First-principles data

r²SCAN+rVV10 gives the orthorhombic ordered Cd$_{0.5}$Zn$_{0.5}$S (120) surface (Pna2$_1$) a surface energy of 0.58 J m-2.

Boltzmann equation in PET-MAD, on a structure that the potential relaxed and DFT didn't predicts that LaSiAsPH (Pca21) (temperature: 300) has an off-diagonal fraction κ$_{OD}$/κ$_L$ at 300 K (phonon Boltzmann transport, MLFF) of 1.52 %, a fraction of the scattering of heat-carrying phonons arising from four-phonon (4ph) processes at 300 K in a Boltzmann transport calculation with a machine learning interatomic potential (MLIP) of 8.7 %, a phonon MFP at 50% of cumulative κ$_L$ at 300 K from the Boltzmann transport equation with an MLIP of 31.2 nm, a κ$_L$ along a at 300 K (MLIP, BTE) of 7.11 W m⁻¹ K⁻¹, a MLIP-based phonon thermal conductivity in the b direction at 300 K from Boltzmann transport theory of 3.04 W m⁻¹ K⁻¹ and a lattice thermal conductivity along [001] at 300 K obtained by solving the BTE with MLIP force constants of 10.01 W m⁻¹ K⁻¹.

r²SCAN+rVV10 predicts that CdAlSbTe (Pmn21) has a D$_{calc}$ of 5.11 g/cm^3, a signed distance to the hull of all other phases (positive above) of 6 meV/atom and a cohesion energy of 2.96 eV/atom.

r²SCAN predicts that CoNiSi4 (R-3m) has a formation energy from the elements of -0.42 eV/atom.

r²SCAN+D4 with the gap of HSE06 predicts that rhombohedral CuLiS (R$\bar{3}$m) has a min. wavelength for anomalous dispersion (negative β$_2$) in a waveguide of 727 nm.

r²SCAN+U gives Cr12O17S (P2/c) a total magnetic moment per atom of 0.00 μB per atom.

r²SCAN+rVV10 gives Rb11Bi5O12 (Cm) a D$_{calc}$ of 5.41 g/cm^3, a signed distance to the hull of all other phases (positive above) of 46 meV/atom and a cohesion energy of 3.44 eV/atom.

r²SCAN+rVV10 gives tetragonal ordered Cs$_{0.5}$Rb$_{0.5}$Pb (I4$_1$/acd) an incompressibility of 13 GPa.

r²SCAN predicts that ZnGa2HfN4 (I-42m) (temperature: 300) has a phonon thermal conductivity κ$_{ph}$ in the direction where it is highest, from the Boltzmann equation with r2SCAN at 300 K of 46.37 W m⁻¹ K⁻¹, a direction-averaged phonon thermal conductivity of the isotopically pure crystal at 300 K from the Boltzmann transport equation with r2SCAN of 49.06 W m⁻¹ K⁻¹, a four-phonon scattering rate of heat-carrying phonons normalized to their total rate at 300 K (Boltzmann equation, r2SCAN functional) of 3.8 %, a phonon MFP at 50% of cumulative κ$_L$ at 300 K from the Boltzmann transport equation with r2SCAN of 140.2 nm, an a-axis lattice thermal conductivity at 300 K (r2SCAN, phonon BTE) of 46.37 W m⁻¹ K⁻¹ and a BTE-calculated b-direction phonon thermal conductivity κ$_{ph}$ at 300 K in r2SCAN of 46.37 W m⁻¹ K⁻¹.

r²SCAN predicts that cubic Ca$_3$SbO (Pm$\bar{3}$m) has a V/N of 21.9 Å^3/atom.

Experimentally, Cr2MgO4 (Fd-3m) has a highest zone-centre phonon of 684 cm⁻¹ (single crystal, Raman). harmonic phonons (r²SCAN+U, with PBEsol+U's Born charges) gives spinel Cr$_2$MgO$_4$ a lowest ω$_{opt}$(Γ) (r2SCAN+U, < 0 if imaginary) of 209 cm-1, an ω$_{max}$(Γ) (r2SCAN+U, no LO-TO splitting) of 682 cm-1, a minimum phonon frequency over cell-doubling q-points calculated with r2SCAN+U (negative values indicate imaginary modes) of 116 cm-1, a r2SCAN+U most negative phonon frequency (0 if no imaginary modes) of 0 cm-1, a highest r2SCAN+U phonon frequency of 716 cm-1 and a mean phonon wavenumber at the r²SCAN+U level of 423 cm-1.

In experiments on V2O5 (Pmmn), the cohesive energy is 5.56 eV per atom. In experiments on V2O5 (α, Pmmn), the density is 3.4 g/cm³. r²SCAN+rVV10 gives tetragonal V$_2$O$_5$ (P4) a D$_{calc}$ of 3.55 g/cm^3, a signed distance to the hull of all other phases (positive above) of 18 meV/atom and a cohesion energy of 5.93 eV/atom.